DFT-PBE gives cubic Mg₄ReN₄ [No. 215] (remark: doubtful: it includes the strain energy of another functional's geometry) a formation energy of 0.1 eV per atom.
DFT-r2SCAN gives CsCl-type RuAl a volume of 13 Å³ per atom. Measurements on RuAl (Pm-3m) find a volume of 13.39 Å³/atom (diffraction).
DFT-r2SCAN predicts that SnO2 [Pbcn] (on the lattice of PbO2) has a bulk modulus of 89 GPa. Measurements on unstrained SnO2 (Pbcn) find a bulk modulus of 199 GPa (powder, X-ray diffraction in a diamond anvil cell).
DFT-PBEsol gives rock-salt SnSe [Fm-3m] (remark: doubtful) a Poisson's ratio (Hill average) of 0.258. In experiments on SnSe (α, Pnma), the Poisson's ratio is 0.22.
PW91 predicts that monoclinic AuCu₃Sn₄ [No. 12] has a volume of 20 Å³ per atom.
PBE+SOC predicts that TaNi3Cu3Ga [Pmmm] has a density of states within about 0.2 eV of the Fermi level of 0.964 states/eV per atom.
AM05 predicts that orthorhombic InGa₂Sb₃ [No. 44] (remark: doubtful: it includes the strain energy of another functional's geometry) has a formation energy of -0.1 eV per atom.
DFT-r2SCAN gives monoclinic Li₄V₃Cr₅O₁₆ [No. 8] a largest spin moment on one atom of 2.920 μB.
DFT-PBEsol predicts that T2-V₅B₂Si ((001) plane strained biaxially by +2%, remaining dimensions unchanged) has a density of states within about 0.4 eV of the Fermi level of 0.510 states/eV per atom, an energy relative to the unstrained cell of 15.54 meV/atom and a mean in-plane stress, positive in tension of 11.01 GPa.
HSE06@PBE predicts that HfZrSi2O8 [I-4m2] has a calculated band gap of 7.0 eV.
DFT-PBE predicts that rhombohedral ordered Al₀.₆Ga₀.₄N [No. 166] has a calculated band gap of 2.0 eV. In experiments on Al0.6Ga0.4N (alloy, P63mc), the band gap is 5.0 eV (film, 10 K, band-edge photoluminescence peak).
PET-OMat-S (machine-learned potential) predicts that GaAlN2 [P3m1] (-1.5% biaxial strain in the (0001) plane) has a volume of 11 Å³ per atom.
PBE+D3(BJ) predicts that orthorhombic AlBP₂ [No. 38] has a density of 2.218 g/cm³, a mean distance to the nearest neighbour of 1.987 Å, a lattice constant a of 6.789 Å, a lattice constant b of 3.475 Å, a lattice constant c of 18.99 Å and a mean distance from the P site to its first shell of neighbours of 1.980 Å.
DFT (LDA) gives wurtzite GaN (+3% (112̄0) biaxial strain) (remark: without LO-TO splitting) a highest zone-center phonon frequency of 650 cm⁻¹. Experiment gives unstrained GaN (P63mc) a highest zone-centre phonon of 692 cm⁻¹ (300 K, inelastic x-ray scattering).
DFT-PBE gives triclinic ordered Zr₀.₂₅Ti₀.₇₅O₂ [No. 1] (-0.5% (001) biaxial strain) a mean electron effective mass of 0.74 electron masses.
DFT-r2SCAN gives body-centered cubic Nb (+2% (001) biaxial strain) (remark: doubtful) an energy relative to the unstrained cell of 9.701 meV/atom.
rev-vdW-DF2 gives cubic PtPdSi [No. 216] (ε_[001] = -3%, uniaxial) (remark: without LO-TO splitting) a highest zone-center phonon frequency of 327 cm⁻¹.
DFT-PBEsol gives monoclinic In₂GaAl₃N₆ [No. 8] (sheared by +1.5% between the [100] and [010] axes) a mean electron effective mass of 0.20 electron masses.
DFT-PBE gives rhombohedral Li₂NbSbSe₆ [No. 148] a formation energy of -0.5 eV per atom.
DFT-r2SCAN predicts that monoclinic Sb₄As₃I₃ [No. 8] (ε_[001] = +4.5%, uniaxial) has a density of states within about 0.2 eV of the Fermi level of 0.170 states/eV per atom.
PBE+D3(BJ) predicts that orthorhombic W₃MoSe₄Te₄ [No. 25] has a hole mass (harmonic mean over directions) of 1.216 m_e.
DFT-PBEsol gives Sb2O3 [Pccn] (+3% biaxial strain in the (001) plane) a calculated smallest direct gap of 2.204 eV. As measured, unstrained Sb2O3 (orthorhombic, Pccn) has an optical gap of 3.3 eV.
DFT-PBEsol gives AlVC2 [P3m1] (-2% biaxial strain in the (0001) plane) a strain normal to the (0001) plane of 1.223 %.
DFT (LDA) predicts that orthorhombic AuIn₄ [No. 68] (+2% (010) biaxial strain) has a density of states within about 0.2 eV of the Fermi level of 0.397 states/eV per atom.